{"formula": "ZnSbI", "sg": "Cmcm", "xc": "LDA", "orientationally averaged effective hole mass (harmonic average) [m_0]": 0.160}
{"formula": "Ge1 O1 Sr3", "sg": "Imma, No. 74", "case": "neutral native germanium interstitial, 30 atoms per supercell, pure elements as reference", "xc": "HSE06", "remark": "doubtful: it includes the strain energy of another functional's geometry", "defect formation energy [eV]": 1.77}
{"formula": "Br2 O2 Pb4 S1", "sg": "C2/m, No. 12", "case": "two-dimensional (2D) nanosheet, layer count 1", "xc": "rVV10", "VBM depth below vacuum [eV]": 5.65}
{"formula": "Au1 Ga2 Pt2", "sg": "P4/mbm, No. 127", "case": "(100) surface plane, d_slab = 3.7 Å", "xc": "PET-MAD-S 1.6 (machine-learned potential)", "γ_surf [J/m²]": 1.45}
{"formula": "ordered Mg0.5Zn0.5MoO4", "sg": "P2, No. 3", "case": "vanadium on the molybdenum site (site 1 of 2), 1/4 substitution", "xc": "r2SCAN", "cell spin magnetic moment [μB]": 1, "largest on-site spin moment [μB]": 0.241}
{"formula": "Al2 In1", "sg": "P-3m1, No. 164", "case": "(11-20) surface plane, d_slab = 7.5 Å", "xc": "r2SCAN", "work function φ [eV]": 3.97}
{"formula": "TiV3", "sg": "P4/nmm", "xc": "PBEsol", "single-crystal elastic constant C33 [GPa]": 219.3, "single-crystal elastic constant C44 [GPa]": 8.04, "VRH Poisson's ratio": 0.430}
{"formula": "As1 In1 O4", "sg": "Cmcm, No. 63", "case": "neutral indium vacancy, 36 atoms/cell", "xc": "r²SCAN+D3(BJ)", "cell spin magnetic moment [μB]": 1, "largest on-site spin moment [μB]": 0.697}
{"formula": "Al2 La1 Sc1", "sg": "P4/mmm, No. 123", "xc": "HSE06", "compression modulus [GPa]": 63}
{"formula": "Nb1 Pt12 Ti3", "sg": "P4/mmm, No. 123", "xc": "r²SCAN+SOC", "D(E) averaged from about 0.4 eV below to about 0.4 eV above E_F [states/eV per atom]": 0.935}
{"formula": "Br4 Cs1 Ga1", "sg": "Pnma, No. 62", "case": "(100) surface plane, d_slab = 18.2 Å", "xc": "MS0", "remark": "doubtful: it includes the strain energy of another functional's geometry", "γ_surf [J/m²]": 0.08}
{"formula": "Al1 C1 Cr2", "sg": "R-3m, No. 166", "case": "silicon on the aluminum site, 1/7 substitution", "xc": "PBEsol+DMFT", "largest local d moment surviving at long times in the paramagnet [μB]": 0.548, "highest instantaneous on-site magnetic moment of the d electrons [μB]": 1.969}
{"formula": "In7 Pt3", "sg": "Im-3m, No. 229", "case": "bismuth on the indium site (4-fold site), 1/28 substitution", "xc": "r2SCAN", "unit-cell parameter a [Å]": 9.525, "average bond length at the dopant site (4 nearest neighbors) [Å]": 2.859, "relative variation of the volume per atom [%]": 0.685}
{"formula": "Hf2 In1 Ni4 Zn1", "sg": "P-3m1, No. 164", "case": "(10-10) surface plane, d_slab = 3.6 Å", "xc": "r2SCAN", "⟨d_NN⟩ [Å]": 2.407, "slab thickness between the outermost nuclei [Å]": 2.423, "separation of the closest pair of atoms [Å]": 2.363}
{"formula": "InAlTe3", "sg": "P21/c", "xc": "PET-OMAD-S (machine-learned potential)", "compression modulus [GPa]": 22}
{"formula": "CaScB4", "sg": "P6/mmm", "case": "(11-20) surface, 4.8 Å film", "xc": "HSE06", "D(E) averaged from about 0.2 eV below to about 0.2 eV above E_F [states/eV per atom]": 0.458}
{"formula": "Ac1 Fe1 O6 Pb2", "sg": "R3, No. 146", "xc": "HISS", "calculated largest energy gap near the Fermi level [eV]": 2.447, "calculated energy gap between occupied and unoccupied states [eV]": 2.447, "largest on-site spin moment [μB]": 4.235}
{"formula": "C1 N3 Ti8", "sg": "P-4m2, No. 115", "xc": "optPBE-vdW", "D(E) averaged from about 0.4 eV below to about 0.4 eV above E_F [states/eV per atom]": 0.560}
{"formula": "Ca2 Ir3 Si1", "sg": "R-3m, No. 166", "case": "neutral iridium-on-silicon antisite defect, 24 atoms/cell", "xc": "HSE06", "D(E) averaged from about 0.4 eV below to about 0.4 eV above E_F [states/eV per atom]": 0.419}
{"formula": "tolovkite (IrSbS)", "xc": "PBEsol", "orientationally averaged effective hole mass (harmonic average) [m_0]": 0.460}
{"formula": "S2 Se1 Y4", "sg": "R-3m, No. 166", "case": "(10-11) surface plane, d_slab = 13.3 Å", "xc": "PET-OMat-S (machine-learned potential)", "γ_surf [J/m²]": 0.90}
{"formula": "Br6 Se1 Tl2", "sg": "I4/m, No. 87", "xc": "r2SCAN", "unit-cell parameter a [Å]": 7.286, "unit-cell parameter c [Å]": 10.77}
{"formula": "Mg1 Nb2 Rh3", "sg": "P4/mmm, No. 123", "case": "(110) surface plane, d_slab = 6.2 Å", "xc": "HSE06", "D(E) averaged from about 0.2 eV below to about 0.2 eV above E_F [states/eV per atom]": 0.567}
{"formula": "Cs2 Pb1 Sn2 Te4", "sg": "C2/m, No. 12", "case": "neutral tin-on-tellurium antisite defect (5-fold site), 27 atoms per supercell, pure elements as reference", "xc": "PBEsol", "defect formation energy [eV]": 2.17}
{"formula": "L12 VPt3", "case": "scandium on the platinum site, 1/24 substitution", "xc": "SOGGA", "remark": "doubtful: it includes the strain energy of another functional's geometry", "substitutional energy [eV]": -0.89}
{"formula": "CdZn5S4Te2", "sg": "P3m1", "case": "P substituting for S (site 4 of 4), 1 in 16", "xc": "r2SCAN", "calculated largest energy gap near the Fermi level [eV]": 0.981, "calculated energy gap between occupied and unoccupied states [eV]": 0.000}
{"formula": "ordered In0.2Al0.8N", "sg": "Imm2, No. 44", "case": "neutral indium vacancy, 50 atoms/cell", "measured": "In0.2Al0.8N (alloy, P63mc): band gap 4.44 eV (film, in the basal plane, 300 K, spectroscopic ellipsometry)", "xc": "DD-r²SCANH", "remark": "doubtful", "calculated largest energy gap near the Fermi level [eV]": 2.144}
{"formula": "Cu2 Ta3", "sg": "I4/mmm, No. 139", "case": "neutral tantalum vacancy (9-fold site), Cu-rich limit, 25-atom supercell", "xc": "optB86b-vdW", "remark": "doubtful: it includes the strain energy of another functional's geometry", "defect formation energy [eV]": 2.71}
{"formula": "Al1 Ir1 Mg1 Rh1", "sg": "F-43m, No. 216", "case": "(110) surface plane, d_slab = 10.7 Å", "xc": "r²SCAN+SOC", "work function φ [eV]": 4.50}
{"formula": "Fe1 O8 Sb1 Sr4", "sg": "Cmmm, No. 65", "case": "neutral strontium vacancy (site 2 of 2), 28 atoms per supercell, pure elements as reference", "xc": "r²SCAN+rVV10", "remark": "not the ground state", "defect formation energy [eV]": 6.99}
{"formula": "Br5 Li3 Tl2", "sg": "C2/m, No. 12", "case": "neutral bromine vacancy (site 3 of 3), 30 atoms/cell", "xc": "PBEsol", "cell spin magnetic moment [μB]": 1, "largest on-site spin moment [μB]": 0.149}
{"formula": "Ca2Rh6B", "sg": "Fm-3m", "xc": "PBEsol", "VRH Poisson's ratio": 0.318, "polycrystalline longitudinal sound velocity [km s⁻¹]": 5.468, "transverse elastic wave velocity in the polycrystal [km s⁻¹]": 2.828, "Debye characteristic temperature from elastic data [K]": 385.1}